Simulation summary

RPBE predicts that a 2D sheet of InGa5Te5Se has a calculated electronic band gap of 1.4 eV.
DFT-LDA predicts that SrHfMn2Ga10 (space group Pmmm) has a mass density of 7.752 g cm⁻³, an average nearest-neighbor distance of 2.541 Å, a unit-cell parameter a of 4.131 Å, a b-axis length of 6.713 Å, a c-axis length of 8.289 Å and a mean bond length between the Mn site and its 8 nearest neighbours of 2.428 Å.
PW91 predicts that In2B5AlN8 (space group P3m1) has an average DOS within approximately ±0.4 eV of the Fermi level of 0.065 states/eV per atom.
SevenNet-l3i5 (machine-learned potential) predicts that Sc3InGaN5 (space group R3m, rhombohedral) has a formation enthalpy of -1.1 eV per atom.
DFT-LDA predicts that RbLaF4 (space group R-3m, rhombohedral) (under biaxial strain of +1.6% in the (0001) plane) has a lattice strain perpendicular to the (0001) planes of -1.459 %.
GGA-PBEsol gives aluminium niobate (space group I-4m2, tetragonal) a K0 of 185 GPa.
GGA-PBEsol predicts that Pt3Ni4 (space group C2/m, monoclinic) ((010)-layered antiferromagnetic order) has a magnetization M of 0.0 Bohr magnetons per atom.
PET-OMat-S (machine-learned potential) gives Mg2Ag3In3 (space group P-6m2) (+2.4% biaxial strain in the (0001) plane) a cell volume per atom of 22 A^3/atom.
GW (G₀W₀@PBE) predicts that GeTiO3 (space group R-3, rhombohedral) (under biaxial strain of -3% in the (0001) plane) has a calculated electronic band gap of 2.5 eV.
PET-OMat-S (machine-learned potential) gives Co4Ni4Si3Ge (space group Pm) (-1% uniaxial strain along [010]) a strain energy per atom of 0.672 meV per atom and a tension-positive uniaxial stress of -2.001 GPa.
GGA-PBE predicts that silver indium telluride (space group P-4m2, tetragonal) (at 1 gigapascals) (remark: without LO-TO splitting) has a highest phonon wavenumber at q = 0 (without LO–TO splitting) of 169 cm-1. Experiment gives AgInTe2 (I-42d) at ambient pressure a highest zone-centre phonon of 168 cm⁻¹ (far-infrared reflectivity).
MEAM (force field) predicts that TiV (space group R-3m, rhombohedral) has a K0 of 109 GPa.
SevenNet-l3i5 (machine-learned potential) predicts that a 2D sheet of manganese iodide (ε = +2% along the shortest lattice translation, zero transverse strain) has a strain energy per atom of 1.506 meV per atom and a uniaxial stress (tension positive) of 0.471 N/m.
GGA-PBEsol gives Au3PS3 (space group R3c) a formation enthalpy of 0.0 eV per atom.
r²SCAN predicts that Ag2MnV3O10 (space group Pm, monoclinic) has a highest spin magnetic moment among all atomic sites of 3.500 μ_B.
GGA-PBE predicts that MgHfSi2O7 (space group C2, monoclinic) (uniaxial [010] strain of -3%) has a unit-cell parameter a of 6.599 Å, a b-axis length of 8.238 Å, a c-axis length of 4.809 Å, a mass density of 4.842 g cm⁻³, an average nearest-neighbor distance of 1.712 Å and a shortest Hf nearest-neighbour distance of 2.027 Å.
GGA-PBEsol gives hcp samarium (space group P6_3/mmc, hexagonal) a magnetization M of 6.5 Bohr magnetons per atom.
SevenNet-0 (machine-learned potential) predicts that ordered In1.5Al0.5O3 (space group R3, rhombohedral) (remark: without LO-TO splitting) has a highest phonon wavenumber at q = 0 (without LO–TO splitting) of 597 cm-1.
PET-OMat-S+D3(BJ) (machine-learned potential) predicts that ordered Hf0.5Zr0.5Se2 (space group I-4m2, tetragonal) (uniaxial [001] strain of -1.5%) (remark: without LO-TO splitting) has a highest phonon wavenumber at q = 0 (without LO–TO splitting) of 214 cm-1.
LAK predicts that AlCu (space group R-3m) has a cell volume per atom of 14 A^3/atom. Experiment gives AlCu (C2/m) a volume of 14.03 Å³/atom (diffraction).
GGA-PBE predicts that yttrium monotelluride (space group P-6m2, hexagonal) (under biaxial strain of +0.75% in the (0001) plane) has a lowest Γ-point phonon frequency excluding acoustic modes (imaginary reported as negative) of 151.5 cm-1.
GGA-PBEsol gives Co5Pt2Cu (space group P3m1, trigonal) a formation enthalpy of 0.1 eV per atom.
vdW-DF-C09 gives SrSnTi2O6 (space group P4/mmm, tetragonal) an electron band mass of 0.59 m_0.
GGA-PBEsol predicts that ordered Ga0.75Al0.25As (space group I-42m, tetragonal) (uniaxial [100] strain of +1%) (remark: without LO-TO splitting) has a highest phonon wavenumber at q = 0 (without LO–TO splitting) of 353 cm-1.